Simulation summary

crystal & symmetry & system & functional & remark & result & experiment \\
\hline
RbHf4N5 & R3m & - & r²SCAN & - & magnetization M 0.00 μ_B/atom & - \\
Zn$_4$WN$_4$Te & No. 82 & - & r²SCAN & - & ε$_∞$ (r2SCAN) 7.79 & - \\
MnFeOsIr2 & I4mm & (105) surface, slab: large & r²SCAN & - & adsorption energy E$_{ads}$ of N at the r2SCAN level -0.42 eV; adsorption energy E$_{ads}$ of O at the r2SCAN level -0.57 eV; difference in adsorption energies (N minus O) at the r²SCAN level 0.14 eV & - \\
Ni$_2$Cu$_5$Sn$_4$Sb$_4$ & No. 8 & - & r²SCAN & - & magnetization M 0.00 μ_B/atom & - \\
CeBiHf$_6$Si$_8$O$_{32}$ & No. 82 & - & r²SCAN & - & shear modulus 104 GPa; Young's modulus E 272 GPa & - \\
ZnGa2SnN4 & Pmn21 & - & HSE & - & calculated band gap 2.08 eV & - \\
Sm2SiO4(SeO4) & P-1 & - & r²SCAN+rVV10 & - & E$_{ST}$ (hole) 0.89 eV; ε$_{STH}$ − ε$_{VBM}$ 2.12 eV & - \\
NaCaBiWO$_6$ & No. 146 & (10-17) face & r²SCAN & perhaps lowered by a distortion & surface energy γ 0.80 J m-2 & - \\
CsCo$_{20}$As$_6$ & No. 65 & - & r²SCAN & - & formation energy per atom -0.04 eV atom⁻¹ & - \\
Co$_3$GaB & No. 221 & (111) face & r²SCAN & - & surface energy γ 2.02 J m-2 & - \\
BeHfTe & No. 164 & - & r²SCAN & - & mean atomic volume 21.0 Å^3/atom & - \\
Ac$_2$AlP$_3$ & No. 62 & - & r²SCAN & - & mean atomic volume 25.7 Å^3/atom & - \\
gahnite (ZnAl$_2$O$_4$) & - & Zn-site La & a hydrogen-like model (on r²SCAN's band mass) & a hydrogen-like estimate & HSE06 lanthanum donor ionization energy 0.07 eV; deepest defect level from the nearest band edge (HSE06) 0.07 eV & - \\
NdSI & No. 129 & - & r²SCAN+rVV10 & - & formation energy per atom -2.04 eV atom⁻¹ & - \\
NbWB & No. 69 & - & r²SCAN & - & formation energy per atom -0.42 eV atom⁻¹ & - \\
K$_2$NaInSb$_2$ & No. 72 & H at an interstitial site & r²SCAN, against HSE06's band edges & - & donor CTL below the CB minimum 0.33 eV; defect acceptor level above the valence band edge 0.83 eV; depth ΔE of the deepest defect level from the closer of E$_c$ and E$_v$ 0.33 eV; H⁺ interstitial formation energy at the valence band edge 0.81 eV & - \\
Ca$_2$LaMg$_2$Ge$_2$O$_8$(AsO$_4$) & No. 73 & - & r²SCAN & - & magnetization M 0.00 μ_B/atom & - \\
WNiPt & No. 40 & neutral Ni vacancy, Ni-rich limit & r²SCAN & - & E$_{form}$ 1.78 eV & - \\
orthorhombic LaFeO$_3$ & - & - & r²SCAN+U & - & magnetization M 0.00 μ_B/atom & saturation moment per atom 0.0088 μB (orthorhombic perovskite, single crystal, in a saturating field, weak ferromagnetic moment of canted antiferromagnet) \\
Cd$_2$ZnSe$_3$ & No. 44 & - & HSE & - & calculated minimum direct energy gap 1.65 eV; calculated band-gap energy (incl. SOC) 1.53 eV; density ρ 5.42 g/cm^3; energy relative to the most stable decomposition products 8 meV/atom & Cd2ZnSe3 (alloy, P63mc): band gap 1.99 eV (295 K, photoluminescence) \\
Nb$_4$Fe$_5$Al$_3$ & No. 166 & - & r²SCAN & - & density ρ 7.10 g/cm^3; E$_{coh}$ 5.22 eV atom⁻¹; D(E$_F$) 0.825 per eV per atom & - \\
Zn$_3$MoN$_4$ & No. 31 & - & r²SCANh & - & calculated minimum direct energy gap 3.49 eV; calculated band-gap energy (incl. SOC) 3.21 eV; density ρ 5.99 g/cm^3; energy relative to the most stable decomposition products -127 meV/atom & - \\
W3Au2C2 & P63/mmc & - & r²SCAN & - & density ρ 17.44 g/cm^3; energy relative to the most stable decomposition products 109 meV/atom; E$_{coh}$ 6.56 eV atom⁻¹; D(E$_F$) 0.25 per eV per atom & - \\
LaYTiO$_5$ & No. 62 & Ti-site Al & r²SCAN, against HSE06's band edges & - & donor CTL below the CB minimum 4.03 eV; defect acceptor level above the valence band edge 1.15 eV; depth ΔE of the deepest defect level from the closer of E$_c$ and E$_v$ 1.15 eV & - \\
Ba2CaCu2Si2 & R-3m & - & r²SCAN+rVV10 & the magnetic order is undecided & magnetization M 0.12 μ_B/atom & - \\
CdSiAsP & No. 24 & - & r²SCAN+rVV10 & - & density ρ 4.58 g/cm^3; energy relative to the most stable decomposition products 6 meV/atom; E$_{coh}$ 3.42 eV atom⁻¹ & - \\
LaMgZnTaO6 & P42/n & - & r²SCAN & - & formation energy per atom -3.00 eV atom⁻¹ & - \\
NaAgNi$_2$V$_2$O$_8$ & No. 2 & - & r²SCAN+U+rVV10 & - & shear modulus 29 GPa; Young's modulus E 79 GPa & - \\
SmF3 & Pnma & - & r²SCAN & - & density ρ 6.71 g/cm^3; energy relative to the most stable decomposition products -1061 meV/atom & density 6.643 g/cm³ (orthorhombic YF3 type, X-ray density, X-ray diffraction) \\
Pt$_4$AgAu & No. 12 & - & r²SCAN & - & formation energy per atom -0.01 eV atom⁻¹ & - \\
KHf$_7$TaC$_2$N$_8$ & No. 6 & ISPIN = 1 & r²SCAN & - & calculated band gap 0.00 eV & - \\
Ge3Sb2O9 & P63/m & - & derived from HSE06, and from the study of self-trapping (r²SCAN+rVV10, with the carrier's self-interaction removed), with any spin-orbit correction & - & calculated bandgap with any SOC correction, minus the depth of the hole polaron level 3.74 eV & - \\